Calculated properties

Measurements on Zr9Pd11 (I4/m) find a = 10.31, c = 6.94 Å.
Task: estimate the r2SCAN result for Zr9Pd11 (I4/m).
Answer: a-axis lattice constant 10.40 Å, unit-cell edge length c 6.817 Å, volumetric mass density 8.974 g/cc, mean NN distance 2.771 Å, minimum distance from Pd to its nearest neighbors 2.737 Å and maximum first-shell Pd–neighbour separation r_max 3.409 Å

Task: estimate the RS-DDH result for orthorhombic SiS2 ((010)-plane biaxial strain: -1.5%).
Answer: extinction coefficient k at 589 nm 0.000

Task: estimate the optB88-vdW result for KHBr2 (I4/mcm) (+3% shear strain between [001] and [100]).
Answer: electron band mass 0.34 m_0

Task: estimate the EAM (force field) result for Co6PtNi (C2/m) (remark: without LO-TO splitting).
Answer: ω_max(Γ) 302 1/cm

Task: estimate the PBEsol result for Ti3Cu (Pm-3m) ((110)-plane biaxial strain: -0.5%) (remark: doubtful).
Answer: relative change in the (110) interplanar spacing 0.774 %

When ScSb (Fm-3m) is measured, the formation enthalpy is -1.161 eV/atom (298 K, direct synthesis calorimetry).
Task: estimate the mBEEF result for B2 ScSb.
Answer: formation energy -0.67 eV/atom

Q: What does r2SCAN give for PbSn4Se5 (R-3m)?
A: The volume is 27.7 A^3/atom.

Q: What does BEEF-vdW give for C6HF5O (Cc)?
A: The calculated bandgap is 2.96 eV.

Q: What does PET-OMAD-S (machine-learned potential) give for Au3AgIn3Sb2 (I-4m2)?
A: The min. optical phonon freq. at Γ (imag. as negative) is 12.97 1/cm.

Q: What does r2SCAN give for PuGa (I4/mmm)?
A: The net magnetization is 2.76 μB/atom.

Task: estimate the MS2 result for VSi (P2_13).
Answer: average DOS within approximately ±0.2 eV of the Fermi level 0.452 states/eV per atom

Task: estimate the PET-MAD-S 1.6 (machine-learned potential) result for In3Ga2Sb5 (C2/m).
Answer: formation energy 0.01 eV/atom

Q: What does PET-MAD-S 1.6 (machine-learned potential) give for Rb3NaAu2P2 (Pm)?
A: The volume is 29.3 A^3/atom.

Q: What does PBEsol give for TiMnCo4 (F-43m) ((001)-plane biaxial strain: +3%)?
A: The volume is 12.0 A^3/atom.

Task: estimate the r2SCAN result for full-Heusler MnCo2Ge ((111)-plane biaxial strain: -2%).
Answer: volume 11.2 A^3/atom

Q: What does evGW0@PBEsol give for C10H4Cl2N2S (P-1) (at a pressure of 6 GPa)?
A: The calculated bandgap is 2.45 eV.

Q: What does optB88-vdW give for Ba2NiAs2 (I4/mmm) (remark: doubtful: it includes the strain energy of another functional's geometry)?
A: The formation energy is -0.71 eV/atom.

In the lab, Bi2O3 (α (bismite), P21/c) shows a refractive index of 2.42 (at 589 nm).
Q: What does evGW0@PBEsol give for epsilon-Bi2O3?
A: The onset energy of strong light absorption (abs. coeff. 10/μm) is 4.060 eV, the power reflection coefficient at 589 nm is 16.03 %, the 589 nm refractive index is 2.335, the extinction coefficient k at 589 nm is 0.000, the 193 nm refractive index is 2.405 and the extinction coefficient k at 193 nm is 1.591.

Q: What does MACE-MPA-0 (machine-learned potential) give for K2Li2CuPdS4 (Cm)?
A: The formation energy is -0.83 eV/atom.

Q: What does HSE06 give for RbTaP2O8 (C2/m) (remark: doubtful)?
A: The harmonic average of the effective mass of holes over crystal directions is 3.535 m_0.

Q: What does PET-OMAD-S (machine-learned potential) give for Sn3Si2GeN8 (Cm) (at a pressure of 2.5 GPa)?
A: The volume is 10.9 A^3/atom.

Task: estimate the HSE06 result for Ta6WSi (Pm-3).
Answer: average DOS within approximately ±0.2 eV of the Fermi level 0.529 states/eV per atom, isotropic shear modulus μ (Hill approximation) 96.62 GPa, VRH Young's modulus 252.4 GPa, C11 355.1 GPa, C12 148.2 GPa and C44 92.35 GPa

Task: estimate the PBEsol+SOC result for PdCo3 (P6_3/mmc) (parallel spin alignment).
Answer: average DOS within approximately ±0.2 eV of the Fermi level 0.676 states/eV per atom, highest spin moment of any atom 1.776 Bohr magnetons and largest magnitude of the atomic orbital moment μL 0.075 Bohr magnetons

Q: What does GAM give for Zr6AlGa2N3 (C2/m) (remark: doubtful: it includes the strain energy of another functional's geometry)?
A: The formation energy is -0.75 eV/atom.